First-principles data

At the MACE-MPA-0 (machine-learned potential) level, ordered Na₀.₇₅Li₀.₂₅Cl [#215] (remark: without LO-TO splitting) shows a maximum zone-center phonon frequency (no LO-TO splitting) of 273 1/cm. According to PBE+D3(BJ), ordered In₀.₅Ga₀.₅Se₀.₅Te₀.₅ [#160] (under biaxial strain of +0.5% in the (0001) plane) (remark: without LO-TO splitting) has a maximum zone-center phonon frequency (no LO-TO splitting) of 244 1/cm. According to r2SCAN meta-GGA, a sheet of TlI (+2% biaxial strain in its plane) (remark: without LO-TO splitting) has a maximum zone-center phonon frequency (no LO-TO splitting) of 92 1/cm. At the GFN1-xTB (tight binding) level, SiGe [Pmma] (+1% biaxial strain in the (010) plane) (remark: without LO-TO splitting) shows a maximum zone-center phonon frequency (no LO-TO splitting) of 417 1/cm. In the lab, Si0.5Ge0.5 (diamond-type random alloy, Fd-3m) shows a highest zone-centre phonon of 490 cm⁻¹ (film, 300 K, Raman scattering). At the PET-OMat-S (machine-learned potential) level, NbW2CN2 [P3m1] (remark: without LO-TO splitting) shows a maximum zone-center phonon frequency (no LO-TO splitting) of 694 1/cm. At the r2SCAN meta-GGA level, Au3Cu [Pm-3m] (+1.5% biaxial strain in the (001) plane) (remark: without LO-TO splitting) shows a maximum zone-center phonon frequency (no LO-TO splitting) of 157 1/cm. According to PET-OMAD-S+D3(BJ) (machine-learned potential), HgMg2SeTe2 [P3m1] (+1.2% biaxial strain in the (0001) plane) (remark: without LO-TO splitting) has a maximum zone-center phonon frequency (no LO-TO splitting) of 292 1/cm. At the SCAN level, zinc blende indium nitride (under uniaxial strain of +2% in the [111] direction) (remark: without LO-TO splitting) shows a maximum zone-center phonon frequency (no LO-TO splitting) of 471 1/cm. In the lab, InN (F-43m) shows a highest zone-centre phonon of 457 cm⁻¹ (film, Raman scattering). At the GFN1-xTB (tight binding) level, ordered W₀.₅Mo₀.₅SSe [#156] (+4.5% biaxial strain in (0001), no Poisson relaxation) (remark: without LO-TO splitting) shows a maximum zone-center phonon frequency (no LO-TO splitting) of 391 1/cm. At the PET-OMAD-S (machine-learned potential) level, YSc₂N₃ [#71] (remark: without LO-TO splitting) shows a maximum zone-center phonon frequency (no LO-TO splitting) of 552 1/cm. At the r2SCAN meta-GGA level, magnesium titanate [#148] (lattice fixed to that of CdTiO₃) (remark: without LO-TO splitting) shows a maximum zone-center phonon frequency (no LO-TO splitting) of 655 1/cm. In the lab, unstrained MgTiO3 (R-3) shows a highest zone-centre phonon of 714 cm⁻¹ (powder, 293 K, Raman spectroscopy). According to rigid-ion Morse (force field), Sr2ZrTiO6 [Amm2] (remark: doubtful; without LO-TO splitting) has a maximum zone-center phonon frequency (no LO-TO splitting) of 963 1/cm. According to MACE-MPA-0 (machine-learned potential), Fe2Co2Pd [I4mm] (remark: doubtful: it relaxed to a cell whose proportions differ from the given one's by over 8%; without LO-TO splitting) has a maximum zone-center phonon frequency (no LO-TO splitting) of 238 1/cm. According to DFT (PBE), Sn₃TlN [#221] (remark: without LO-TO splitting) has a maximum zone-center phonon frequency (no LO-TO splitting) of 88 1/cm. According to DFT (PBEsol), Pd₃Ag₃Sn₂ [#25] (remark: without LO-TO splitting) has a maximum zone-center phonon frequency (no LO-TO splitting) of 188 1/cm. According to r2SCAN meta-GGA, TiMo [#65] (under uniaxial strain of +3% in the [001] direction) (remark: without LO-TO splitting) has a maximum zone-center phonon frequency (no LO-TO splitting) of 233 1/cm. According to r2SCAN meta-GGA, CaCl2-type calcium bromide [#58] (remark: without LO-TO splitting) has a maximum zone-center phonon frequency (no LO-TO splitting) of 211 1/cm. At the PET-MAD-S 1.6 (machine-learned potential) level, double perovskite cesium silver indium bromide (pressure: 4.5 GPa) (remark: without LO-TO splitting) shows a maximum zone-center phonon frequency (no LO-TO splitting) of 218 1/cm. At the PET-OMat-S (machine-learned potential) level, IrCo₂Ni [#166] (remark: not the ground state; without LO-TO splitting) shows a maximum zone-center phonon frequency (no LO-TO splitting) of 263 1/cm. At the DFT (PBE) level, hcp rhodium [#194] (under uniaxial strain of +2.4% in the [112̄0] direction) (remark: without LO-TO splitting) shows a maximum zone-center phonon frequency (no LO-TO splitting) of 238 1/cm. At the vdW-DF-cx level, Ca₂P [#166] (remark: without LO-TO splitting) shows a maximum zone-center phonon frequency (no LO-TO splitting) of 257 1/cm. At the MACE-MPA-0 (machine-learned potential) level, cesium silver antimony iodide [#123] (remark: without LO-TO splitting) shows a maximum zone-center phonon frequency (no LO-TO splitting) of 119 1/cm. According to MACE-MPA-0 (machine-learned potential), ordered Tm₂Mg₀.₅Hg₀.₅S₄ [#216] (remark: without LO-TO splitting) has a maximum zone-center phonon frequency (no LO-TO splitting) of 320 1/cm. According to PET-MAD-S 1.6 (machine-learned potential), TaSiC2 [P3m1] (remark: without LO-TO splitting) has a maximum zone-center phonon frequency (no LO-TO splitting) of 836 1/cm. According to GFN1-xTB (tight binding), InGaAlP3 [Imm2] (remark: without LO-TO splitting) has a maximum zone-center phonon frequency (no LO-TO splitting) of 380 1/cm. According to PET-OMat-S (machine-learned potential), ZnSnPAs [Pmm2] (remark: without LO-TO splitting) has a maximum zone-center phonon frequency (no LO-TO splitting) of 301 1/cm. According to optB88-vdW, a sheet of TaWS4 (+3.6% biaxial strain in its plane) (remark: without LO-TO splitting) has a maximum zone-center phonon frequency (no LO-TO splitting) of 388 1/cm. At the PET-OMAD-S (machine-learned potential) level, ordered Mg₀.₇₅Zn₀.₂₅O [#221] (remark: without LO-TO splitting) shows a maximum zone-center phonon frequency (no LO-TO splitting) of 521 1/cm. According to PBE+U, titanium dioxide [#137] (remark: without LO-TO splitting) has a maximum zone-center phonon frequency (no LO-TO splitting) of 652 1/cm. Experimentally, TiO2 (rutile, P42/mnm) has a highest zone-centre phonon of 826 cm⁻¹ (single crystal, B2g mode). At the DFT (PBE) level, ordered CaTi₀.₅Zr₀.₅O₃ [#123] (remark: without LO-TO splitting) shows a maximum zone-center phonon frequency (no LO-TO splitting) of 831 1/cm. According to PET-OMat-S (machine-learned potential), ordered Ge₁.₅Si₁.₅N₄ [#5] (remark: without LO-TO splitting) has a maximum zone-center phonon frequency (no LO-TO splitting) of 893 1/cm. According to DFT-LDA, HfSnS₂Se₂ [#10] (under biaxial strain of +3% in the (100) plane) (remark: without LO-TO splitting) has a maximum zone-center phonon frequency (no LO-TO splitting) of 287 1/cm.